{"compound": "TaTiW2", "space_group": "P2/m", "method": "DFT-PBEsol", "intrinsic resistivity at 300 K [μΩ cm]": 16}
{"compound": "Pt2Pd2CoNi3", "space_group": "C2/m", "method": "DFT (r2SCAN)", "net spin moment [μ_B/atom]": 0.8}
{"compound": "Zr4AlSn", "space_group": "I422", "method": "DFT-PBEsol", "density of states within about 0.2 eV of the Fermi energy [states/eV per atom]": 0.760, "VRH shear modulus G [GPa]": 63.57, "Hill Young's modulus EH [GPa]": 159.9, "C11 [GPa]": 159.2, "C12 [GPa]": 83.23, "C13 [GPa]": 74.75}
{"compound": "Cu2GeS3", "space_group": "Imm2", "system": "+2.4% uniaxial strain along [001]", "method": "hybrid DFT (HSE06)", "calculated minimum direct band gap [eV]": 0.792, "energy relative to the unstrained structure [meV per atom]": 1.953, "uniaxial stress (tension positive) [GPa]": 1.420, "experimental value": "unstrained Cu2GeS3 (Cc): band gap 1.59 eV (exciton photoluminescence)"}
{"compound": "BeO", "space_group": "P42/mnm", "system": "+2.4% biaxial strain in the (100) plane", "method": "PBEsol+D3(BJ)", "average volume per atom [Å^3/atom]": 7, "experimental value": "unstrained BeO (P42/mnm): volume 6.97 Å³/atom (diffraction)"}
{"compound": "LaYGeMoO8", "space_group": "I-4", "method": "DFT-PBEsol", "ε(0)": 17}
{"compound": "ZrTaNiSi3", "space_group": "Amm2", "method": "RPA@r²SCAN", "formation energy [eV/atom]": -0.4}
{"compound": "BaO4IBr", "space_group": "Aea2", "method": "r²SCAN+D3(BJ)-ATM", "reciprocal of the direction-averaged inverse hole effective mass [m_e]": 1.458, "frequency of the highest optical mode at Γ in the computed cell [1/cm]": 741.3}
{"compound": "La2AgAu", "space_group": "Amm2", "method": "BEEF-vdW", "average volume per atom [Å^3/atom]": 29}
{"compound": "PbO", "space_group": "Imm2", "system": "-0.8% biaxial strain in the (001) plane", "method": "B1WC", "calculated band gap [eV]": 2.1, "experimental value": "unstrained PbO (tetragonal, P4/nmm): band gap 1.9 eV (indirect)"}
{"compound": "Cd4Hg2S3TeSe2", "space_group": "Cm", "system": "under biaxial strain of -1.2% in the (001) plane", "method": "Stillinger-Weber (force field)", "remark": "without LO-TO splitting", "highest-frequency Γ mode without LO–TO splitting [1/cm]": 355}
{"compound": "RhAu", "space_group": "I4_1/amd", "method": "r²SCAN+D3(BJ)", "net spin moment [μ_B/atom]": 0.5}
{"compound": "Cd2P2O7", "space_group": "C2/m", "system": "keeping the Co2P2O7 lattice", "method": "DFT (r2SCAN)", "lowest optical-branch frequency at the BZ center (negative for an imaginary mode) [1/cm]": -69.84}
{"compound": "ordered Ca2SiSe0.5S3.5", "space_group": "Pm", "method": "DFT-PBEsol", "compression modulus [GPa]": 40}
{"compound": "BaMg2Au2", "space_group": "I4/mmm", "method": "hybrid DFT (HSE06)", "formation energy [eV/atom]": -0.6}
{"compound": "Sc4GaPS2", "space_group": "P2/m", "method": "PET-OMat-S (machine-learned potential)", "lowest optical-branch frequency at the BZ center (negative for an imaginary mode) [1/cm]": 121.0}